C6H4N3Cl (P-1): theory against experiment

Volume: calculated: PET-OMAD-S+D3(BJ) (machine-learned potential) 10.25 Å³/atom; rVV10 10.4 Å³/atom; r²SCAN+D3(BJ) 10.41 Å³/atom; r²SCAN+rVV10 10.24 Å³/atom; PET-MAD-S 1.6+D3(BJ) (machine-learned potential) 10.68 Å³/atom | lab: 10.63 Å³/atom (100 K, diffraction)